* L12 TiPd3, neutral palladium-site vacancy (V_Pd), 32-atom supercell: PBEsol average nearest-neighbor outward relaxation at the defect site -0.045 Å, maximum host-atom displacement 0.050 Å
* tetragonal CsTlClI (P4mm, #99), neutral iodine-site vacancy (V_I), 32-atom supercell: HSE06 calculated largest energy gap near the Fermi level 2.089 eV, total magnetization of the cell 1 μB, highest spin moment of any atom 0.043 μB
* trigonal MgCdSe2 (P3m1, #156), substitutional phosphorus on the selenium site (P_Se) (next to 1 Cd and 3 Mg), 25% P substitution: PBE (remark: doubtful) total magnetization of the cell 0.250 μB, highest spin moment of any atom 0.095 μB
* (001)-oriented monoclinic SnGeSi surface (C2/m, #12), H-terminated 5.3 Å slab: PBEsol ionisation energy 4.92 eV
* (11-20)-oriented rhombohedral CdHgSSe surface (R3m, #160), t_film = 6.5 Å: LDA ionisation energy 5.86 eV
* triclinic MoSSe (P-1, #2), substitutional tin on the molybdenum site (Sn_Mo) (site 1 of 2), site fraction 1/8: vdW-DF-cx (remark: doubtful: the moment doesn't fit the electron count, so bands are partly filled on this k-mesh) total magnetization of the cell 1.177 μB, highest spin moment of any atom 0.244 μB
* CuAu-ordered InAlAs2 (P-4m2), neutral As vacancy, under +2% of biaxial strain in the (001) plane, 32-atom cell, from the pure elements: SevenNet-l3i5+D3(BJ) (machine-learned potential) ΔEf 2.61 eV
* monoclinic Au3Ag3In2 (P2, #3): optB88-vdW density of states within about 0.4 eV of the Fermi energy 0.297 states/eV per atom
* (11-20)-oriented rhombohedral SnGeSeTe surface (R3m, #160), t_film = 4.2 Å: PBE surface formation energy 0.16 J/m^2
* (11-20)-oriented trigonal Cd2HgSeTe2 surface (P3m1, #156), t_film = 4.5 Å: HSE06 ionisation energy 5.86 eV
* orthorhombic Ta5B6 (Cmmm, #65), substitutional nitrogen on the boron site (N_B) (site 3 of 3), 16.7% N substitution: r2SCAN+SOC density of states within about 0.4 eV of the Fermi energy 0.251 states/eV per atom
* monoclinic La2Pt3AuSi4 (C2, #5), substitutional aluminum on the silicon site (Al_Si) (site 1 of 2), site fraction 1/12: r2SCAN+D3(BJ) density of states within about 0.4 eV of the Fermi energy 0.370 states/eV per atom
* Al2AsP (P21/m): PBEsol V/N 22.4 Å^3/atom
* stannite Cu2HgSiTe4 (I-42m, #121), neutral copper antisite on the mercury site (Cu_Hg), 32 atoms per supercell, pure elements as reference: PET-OMAD-S (machine-learned potential) ΔEf 0.27 eV
* (010)-oriented M-YNbO4 surface, t_film = 16.6 Å: PBE0@PBE ionisation energy 8.75 eV
* (010)-oriented orthorhombic Si2As2O surface (Cmc21, #36), t_film = 6.3 Å: PBEsol ⟨dNN⟩ 1.951 Å, film thickness t from the outermost nuclear positions 3.083 Å, shortest nearest-neighbor distance 1.672 Å
* (110)-oriented tetragonal InGaSe2 surface (P4/mmm, #123), t_film = 5.7 Å: PBEsol ⟨dNN⟩ 2.707 Å, film thickness t from the outermost nuclear positions 3.124 Å, shortest nearest-neighbor distance 2.625 Å
* tetragonal Fe2Co2Ni3Pt (I4mm, #107): PBEsol ρ 11.07 g cm⁻³, ⟨dNN⟩ 2.485 Å, lattice parameter a 3.544 Å, unit cell dimension c 14.35 Å, average bond length from Ni to its 12 closest atoms 2.525 Å, average bond length from Pt to its 12 closest atoms 2.538 Å
* monoclinic Bi2Sb2STeSe4 (Pm, #6): PBE+D3(BJ) ρ 6.791 g cm⁻³, ⟨dNN⟩ 2.830 Å, lattice parameter a 7.112 Å, cell length b 4.096 Å, unit cell dimension c 9.849 Å, cell angle beta (conventional cell) 104.3 deg
* hexagonal SiO2 (P6322, #182), substitutional bismuth on the silicon site (Bi_Si), site fraction 1/12: HSE06@PBE calculated largest energy gap near the Fermi level 4.658 eV, calculated energy of the lowest unoccupied state relative to the highest occupied state 1.423 eV, total magnetization of the cell 1 μB, highest spin moment of any atom 0.142 μB; vs lab value: undoped SiO2 (amorphous, fused silica): band gap = 9.0 eV (298 K)
* (100)-oriented tetragonal Th2Ga surface (I4/mcm, #140), t_film = 11.2 Å: PET-MAD-S 1.6 (machine-learned potential) surface formation energy 1.51 J/m^2
* (10-10)-oriented rhombohedral Li2RhPtGa4 surface (R-3m, #166), t_film = 3.8 Å: AM05 E_vac − EF 3.41 eV
* ZrS (P63/mmc): r2SCAN V/N 17.7 Å^3/atom; vs lab value: ZrS (P4/nmm): volume = 19.88 Å³/atom (diffraction)
* hcp Al (P6₃/mmc), substitutional Bi dopant, 1 in 48: PBEsol (remark: doubtful) density of states within about 0.4 eV of the Fermi energy 0.393 states/eV per atom